Simulation summary

crystal; space group; case; functional; remark; result; experiment
Sr2HfTiO6; Amm2; -; GGA-PBE; -; lowest zone-center optical phonon frequency (negative if imaginary) 69.96 cm-1; -
T2-V5B2Si; -; under uniaxial strain of +2.4% in the [100] direction; WC; -; electronic density of states near the Fermi level (within about 0.4 eV) 0.494 states/eV per atom; -
PtAgCuAl intermetallic; Pmmm, #47; under uniaxial strain of +1% in the [010] direction; r²SCAN; -; "maximum first-shell bond length around copper 2.860 Å; average strain perpendicular to the loading direction -0.463 %"; -
TiO2; P3121; +1% uniaxial strain along [0001], other dimensions held; rSCAN; doubtful; effective mass of electrons 1.22 mₑ; unstrained TiO2 (anatase, I41/amd): electron mass 1 m_e (single crystal)
wurtzite AlAs; P63mc; -; HSE; -; theoretical energy band gap 2.4 eV; AlAs (zinc blende, F-43m): band gap 2.1 eV (photoresponse of surface barrier contact)
rock-salt YN; Fm-3m; -3% uniaxial strain along [110]; GGA-PBEsol; -; "mass per unit volume 6.076 g/cc; nearest-neighbor distance averaged over all atoms 2.401 Å; shortest center-to-vertex distance in the N coordination polyhedron 2.401 Å; maximum first-shell bond length around nitrogen 2.441 Å; average strain perpendicular to the loading direction 0.624 %"; unstrained YN (Fm-3m): density 5.89 g/cm³ (X-ray density)
vanadium oxide VO; I4/mmm, #139; -; GGA-PBE; -; "electronic density of states near the Fermi level (within about 0.4 eV) 0.537 states/eV per atom; largest local spin magnetic moment μ_spin 2.011 μB"; -
monoclinic GaInO3; C2/m, #12; biaxial ε_∥ = +3%, (010) plane; GGA-PBEsol; -; effective mass of electrons 0.19 mₑ; -
MoNbSSe3; P3m1, #156; -; LDA; doubtful: it includes the strain energy of another functional's geometry; E_form -0.9 eV per atom; -
ScNbSn4; F222; -; r²SCAN; doubtful: it includes the strain energy of another functional's geometry; E_form -0.2 eV per atom; -
lead cadmium sulfide PbCdS2; Cm, #8; -; PET-OMat-S (machine-learned potential); -; volume 24 Å^3/atom; -
In3P2As; P63mc; -; LDA; doubtful: the gap is so narrow that the bands may be inverted; direction-averaged hole mass m_h (harmonic mean) 0.064 mₑ; -
strontium zinc iridium oxide Sr3ZnIrO6; R-3c, #167; -; GGA-PBE; -; magnetic moment per atom 0.1 μ_B/atom; -
spinel CdGa2O4; Fd-3m; -; HSE06@PBE; -; theoretical minimum direct band gap 3.308 eV; band gap 3.5 eV (powder, diffuse reflectance)
cesium copper scandium chloride Cs2CuScCl6; P-3m1, #164; (11-20) in-plane biaxial strain of -1.5%, no out-of-plane cell relaxation; GGA-PBEsol; -; theoretical minimum direct band gap 1.711 eV; -
Ga4P2AsSb; Pmm2, #25; -; GGA-PBE; doubtful: the gap is so narrow that the bands may be inverted; direction-averaged hole mass m_h (harmonic mean) 0.072 mₑ; -
tantalum molybdenum sulfide TaMoS4; -; freestanding sheet; PET-OMat-S (machine-learned potential); -; E_form -1.0 eV per atom; -
PtNbSe2Te2; P2/m, #10; -; rev-vdW-DF2; -; volume 25 Å^3/atom; -
SiGe; Cm; -; Tersoff (force field); -; volume 21 Å^3/atom; -
BaSrZr2O6; P4/mmm; -4.5% biaxial strain in the (001) plane; r²SCAN+rVV10; -; effective mass of electrons 0.48 mₑ; -
sodium scandium hafnium oxide NaScHf2O6; I-42m, #121; at 4 gigapascals; GGA-PBE; -; "unit cell dimension a 5.491 Å; c lattice constant 8.214 Å; mass per unit volume 6.985 g/cc; nearest-neighbor distance averaged over all atoms 2.139 Å; shortest center-to-vertex distance in the Sc coordination polyhedron 2.135 Å; maximum first-shell bond length around scandium 2.135 Å"; -
B2 RhZr; -; -; GGA-PBEsol; -; "mass per unit volume 9.344 g/cc; nearest-neighbor distance averaged over all atoms 2.819 Å; unit cell dimension a 3.255 Å; Zr-site bond length averaged over the 8 nearest neighbours 2.819 Å"; a = 3.295 Å (diffraction)
zirconium manganese telluride Zr6MnTe2; P-62m, #189; -; GGA-PBE; -; "electronic density of states near the Fermi level (within about 0.2 eV) 0.818 states/eV per atom; spin polarisation of the electronic states near the Fermi level -13.96 %; largest local spin magnetic moment μ_spin 1.489 μB"; -
NiFe5Pt2; Cmmm; -; MACE-MPA-0 (machine-learned potential); -; bulk modulus 179 GPa; -
zirconium titanium oxide ZrTi3O8; Cm, #8; biaxial ε_∥ = +3%, (010) plane; vdW-DF-C09; -; direction-averaged hole mass m_h (harmonic mean) 2.268 mₑ; -
Sb2SSeI2; Pmn21; +2.4% uniaxial strain along [010]; MACE-MPA-0+D3(BJ) (machine-learned potential); -; volume 31 Å^3/atom; -
ScBaLiTeO6; F-43m, #216; -; GGA-PBE; -; effective mass of electrons 1.20 mₑ; -
barium lead niobium oxide Ba3PbNb2O9; P63/mmc, #194; biaxial ε_∥ = -1%, (0001) plane; AM05; -; theoretical energy band gap 2.6 eV; -
GeSiS4; P-4m2, #115; -; r²SCAN+rVV10; -; "direction-averaged hole mass m_h (harmonic mean) 0.982 mₑ; modulus of rigidity (Hill average) 20.99 GPa; Hill-averaged Young's modulus 52.69 GPa; elastic stiffness coefficient c11 173.3 GPa; elastic stiffness coefficient c12 -5.19 GPa"; -
Li5PS4Cl2; Amm2, #38; biaxial ε_∥ = +0.5%, (001) plane; GGA-PBEsol; -; effective mass of electrons 1.24 mₑ; -
scandium indium nitride ScInN2; P4/mmm, #123; -; LDA; -; "elastic stiffness coefficient c13 136.1 GPa; elastic stiffness coefficient c33 334.4 GPa; elastic stiffness coefficient c44 132.9 GPa"; -
Al4PAs3; Cm, #8; -; GGA-PBE; -; "direction-averaged hole mass m_h (harmonic mean) 0.257 mₑ; modulus of rigidity (Hill average) 41.58 GPa; Hill-averaged Young's modulus 104.4 GPa; Hill-averaged Poisson ratio 0.255; H_V (empirical estimate) 6.279 GPa"; -